Formula & Symmetry & Case & experiment & Theory & Volume [Å³/atom] \\
\hline
hexagonal PbCoLu & P-62m, no. 189 & spin polarization neglected & - & r2SCAN meta-GGA & 19.4 \\
orthorhombic ZnYCsTe3 & Cmcm, no. 63 & - & volume 35.46 Å³/atom (153 K, diffraction) & r2SCAN meta-GGA & 36.9 \\